formula & symmetry & system & theory & remark & result & lab value \\
\hline
NiZnSn2 & P-3m1, no. 164 & 7.5 GPa & DFT-PBEsol & - & volume change -6.872 % & - \\
ordered Ge0.5Si0.5O2 & P6_3mc, no. 186 & - & DFT-PBEsol & - & unit-cell parameter a 5.436 Å; lattice constant c 8.873 Å; crystallographic density D_x 2.409 g/cc; nearest-neighbor distance averaged over all atoms 1.628 Å & - \\
manganous carbonate & R-3c, no. 167 & 5 GPa & MACE-MPA-0 (machine-learned potential) & without LO-TO splitting & highest-frequency Γ mode without LO–TO splitting 1345 cm-1 & MnCO3 (rhodochrosite (calcite type), R-3c) at ambient pressure: highest zone-centre phonon 1419 cm⁻¹ (300 K, Raman spectroscopy) \\
In3AlGa2P3As3 & P31c, no. 159 & - & MACE-MPA-0+D3(BJ) (machine-learned potential) & - & bulk modulus 67 GPa & - \\
MgPbCl2Br2 & Cm, no. 8 & - & HSE06@PBE & - & calculated E_gap 3.9 eV & - \\
Zr3Ti5Si8 & Pmm2 & - & DFT-PBE & - & volume per atom 16 Å³ per atom & - \\
PtSiCSn & R3m, no. 160 & 16 GPa & rev-vdW-DF2 & - & minimum optical phonon frequency ω_min at the Γ point (imaginary modes negative) 87.29 cm-1 & - \\
zinc-blende InP & F-43m & - & DFT (LDA) & - & formation enthalpy -0.2 eV per atom & formation enthalpy -88.7 kJ/mol (298 K) \\